[DFT (PBE)] orthorhombic ordered Ga0.75Al0.25P (space group Amm2, No. 38): mean atomic volume = 21 Å^3/atom
[PBE+D3(BJ)] monoclinic W3NbSe2Te6 (space group Pm, No. 6): mean atomic volume = 24 Å^3/atom
[PET-OMat-S (machine-learned potential)] MnBi (space group P63/mmc): mean atomic volume = 23 Å^3/atom [experimental value: volume 24.50 Å³/atom (diffraction)]
[SevenNet-l3i5 (machine-learned potential)] tetragonal Ca2MgPbGe2 (space group P-4m2, No. 115): mean atomic volume = 28 Å^3/atom
[r2SCAN meta-GGA] cubic CaTe2 (space group Pa-3, No. 205): mean atomic volume = 36 Å^3/atom
[PBE+D3(BJ)] cubic S (space group Pm-3m, No. 221): mean atomic volume = 17 Å^3/atom [experimental value: S (Fddd): volume 25.76 Å³/atom (298 K, diffraction)]
[DFT (PBEsol)] rhombohedral Cd2PI (space group R3m, No. 160): mean atomic volume = 31 Å^3/atom
[DFT (PBE)] Zn3SSeTe (space group P3m1): mean atomic volume = 24 Å^3/atom
[DFT (PBEsol)] rhombohedral LiAgCl2 (space group R-3m, No. 166): mean atomic volume = 18 Å^3/atom
[PET-MAD-S 1.6 (machine-learned potential)] monoclinic CdSe2O5 (space group C2/c, No. 15): mean atomic volume = 15 Å^3/atom [experimental value: volume 14.89 Å³/atom (298 K, diffraction)]
[rev-vdW-DF2] orthorhombic ordered W0.5Mo0.5S2 (space group Pmma, No. 51): mean atomic volume = 18 Å^3/atom
[PET-OMAD-S (machine-learned potential)] cubic ordered K0.75Na0.25H (space group Pm-3m, No. 221): mean atomic volume = 20 Å^3/atom
[DFT (PBEsol)] cubic Rb2S: mean atomic volume = 38 Å^3/atom [experimental value: volume 37.31 Å³/atom (diffraction)]
[SevenNet-l3i5 (machine-learned potential)] TiSiO4 (space group Cmmm): mean atomic volume = 9 Å^3/atom
[DFT (PBEsol)] monoclinic ordered Ga0.5Al0.5Sb (space group Cm, No. 8): mean atomic volume = 29 Å^3/atom
[PET-MAD-S 1.6 (machine-learned potential)] orthorhombic HfZr2CN2 (space group Immm, No. 71): mean atomic volume = 12 Å^3/atom
[PBE+D3(BJ)] trigonal AlGa3SeS3 (space group P3m1, No. 156): mean atomic volume = 22 Å^3/atom
[SevenNet-0+D3(BJ) (machine-learned potential)] LaOF (space group F-43m): mean atomic volume = 16 Å^3/atom [experimental value: LaOF (R-3m): volume 15.96 Å³/atom (diffraction)]
[PET-OMAD-S (machine-learned potential)] orthorhombic InI (space group Cmcm, No. 63): mean atomic volume = 34 Å^3/atom [experimental value: volume 37.20 Å³/atom (diffraction)]
[DFT (PBE)] monoclinic ordered In0.75Ga0.25N (space group Cm, No. 8): mean atomic volume = 15 Å^3/atom
[DFT (PBE)] orthorhombic Nb4TaC4N (space group Amm2, No. 38): mean atomic volume = 11 Å^3/atom
[DFT (PBE)] Ga3Al2As5 (space group Cm): mean atomic volume = 24 Å^3/atom
[GFN1-xTB (tight binding)] rock-salt GaN (space group Fm-3m): mean atomic volume = 11 Å^3/atom [experimental value: GaN (P63mc): volume 11.52 Å³/atom (diffraction)]
[DFT (PBE)] VO2(B) (space group C2/m): mean atomic volume = 11 Å^3/atom [experimental value: volume 11.42 Å³/atom (diffraction)]